DFT results

HSE06 predicts that Hf1 O6 Sc2 Sr1 (space group R3) has a calculated smallest direct gap of 6.415 eV.
LDA predicts that Cd5 Mg1 S2 Te4 (space group P3m1) has a formation energy of -0.52 eV per atom.
WC predicts that Ca2 O6 Pb1 Zr1 (space group R3) (remark: doubtful: it includes the strain energy of another functional's geometry) has a formation energy of -2.60 eV per atom.
LDA predicts that Pb4Ge3Sn (space group P3m1) has a volume of 31.7 Å³ per atom.
In the lab, Mg1 N2 Si1 (Pna21) shows a band gap of 5.6 eV (X-ray emission and absorption). vdW-DF2 predicts that Mg1 N2 Si1 (space group Cm) has a calculated band gap of 2.63 eV.
HSE06 predicts that N2 Sn1 Y2 (space group I4/mmm) (remark: doubtful: it includes the strain energy of another functional's geometry) has a formation energy of -1.25 eV per atom.
SevenNet-0 (machine-learned potential) gives O6 Ti1 Y2 Zn1 (space group R-3) an elastic constant C44 of 39.28 GPa, a Poisson's ratio (Hill average) of 0.329, a longitudinal speed of sound in a polycrystal of 5.803 km/s, a transverse speed of sound in a polycrystal of 2.932 km/s and an elastic Debye temperature of 426.9 K.
r²SCAN gives Bi3 Cs1 Mg4 (space group P4/mmm) (remark: without LO-TO splitting) a highest zone-center phonon frequency of 260 cm⁻¹.
SevenNet-0 (machine-learned potential) gives Al8 As3 P4 Sb1 (space group P3m1) (-2.25% strain along the [11-20] axis, no transverse cell relaxation) a lowest optical phonon at the zone centre (negative if imaginary) of 30.95 cm⁻¹.
r²SCAN predicts that RbCdP (space group P63/mmc) has a calculated band gap of 0.62 eV.
r²SCAN gives Mg1 N6 Sr2 Zr3 (space group C2/m) a hole mass (harmonic mean over directions) of 0.441 m_e.
HSE06 gives Al4 As1 Bi3 (space group Pmm2) a density of 5.705 g/cm³, a mean distance to the nearest neighbour of 2.614 Å, a lattice constant a of 4.370 Å, a lattice constant b of 8.758 Å, a lattice constant c of 6.159 Å and a mean distance from the Bi site to its 4 nearest neighbours of 2.729 Å.
r2SCAN+rVV10 predicts that Mo3 S2 Se3 Te1 (space group Cm) has a density of 6.375 g/cm³, a mean distance to the nearest neighbour of 2.476 Å, a lattice constant a of 13.30 Å, a lattice constant b of 3.303 Å, a lattice constant c of 10.36 Å and a β of the conventional cell of 124.9 °.
HSE06 predicts that La6TeS12 (space group R-3) (remark: doubtful) has a hole mass (harmonic mean over directions) of 3.205 m_e.
LDA gives CsNaAuBi (space group Ama2) a hole mass (harmonic mean over directions) of 0.247 m_e.
r²SCAN predicts that TiTaCr4 (space group F-43m) has a lowest optical phonon at the zone centre (negative if imaginary) of 178.6 cm⁻¹.
Experiment gives Zr3Sn (Pm-3n) a volume of 22.31 Å³/atom (diffraction). LDA predicts that A15 Zr3Sn has a volume of 21.1 Å³ per atom.
When Al0.5In0.5N (alloy, wurtzite, P63mc) is measured, the optical gap is 2.56 eV (film, sputtered on sapphire, degenerate n-type 10^20-10^21 cm-3, Burstein-Moss shifted). r2SCAN-L gives Al1 In1 N2 (space group Pmc21) (under biaxial strain of -2.4% in the (010) plane) a calculated band gap of 1.55 eV.
GFN1-xTB (tight binding) gives TiSi4C5 (space group I-4m2) (remark: doubtful) a mean electron effective mass of 5.60 electron masses.
MACE-MPA-0 (machine-learned potential) predicts that Ca1 Ga2 O7 P2 (space group R32) has a formation energy of -2.15 eV per atom.
N12 gives Ba1 Na2 Sb2 Sr1 (space group P-4m2) (remark: doubtful) a mean electronic relative permittivity of 7.321 and a long-wavelength refractive index (mean over directions) of 2.706.
PET-OMat-S (machine-learned potential) gives Br2 Ca1 Sr1 (space group R-3m) a volume of 42.8 Å³ per atom.
HSE06 predicts that Al1 Nb1 W1 (space group Cmcm) has a volume of 16.2 Å³ per atom.
PET-OMAD-S (machine-learned potential) predicts that B3 BeSe (under +2.25% shear between [001] and [110]) has an energy relative to the unstrained cell of 1.711 meV/atom and a shear stress of 1.446 GPa.
PBEsol predicts that chalcostibite CuSbS2 (under biaxial strain of -1% in the (001) plane) has an energy relative to the unstrained cell of 1.371 meV/atom and a mean in-plane stress, positive in tension of -1.114 GPa.
r²SCAN gives CaMg3As2N6 (space group P1) a volume of 12.7 Å³ per atom.
As measured, Ga1 La1 O1 S2 (Pbcm) has a band gap of 3.0 eV (diffuse reflectance). LDA predicts that Ga1 La1 O1 S2 (space group Pca21) has a calculated band gap of 2.37 eV.
MACE-MPA-0 (machine-learned potential) predicts that Fe1 Hf2 Zn3 (space group R-3m) has a bulk modulus of 114 GPa.
r²SCAN gives Al1 As1 In2 P2 (space group Cm) (P = 1 GPa) a calculated smallest direct gap of 1.382 eV.
LDA predicts that Hf1 Sn1 Te6 Zr1 (space group P312) (remark: doubtful: it includes the strain energy of another functional's geometry) has a formation energy of -0.53 eV per atom.
r²SCAN gives Cd1 Mg5 Sn2 Zn4 (space group I4/mmm) (under biaxial strain of +1.6% in the (001) plane) a density of states within about 0.4 eV of the Fermi level of 0.329 states/eV per atom.
vdW-DF2 predicts that Cd1 Se2 Zn1 (space group R3m) (under biaxial strain of -1% in the (0001) plane) has an energy relative to the unstrained cell of 1.533 meV/atom and a mean in-plane stress, positive in tension of -0.884 GPa.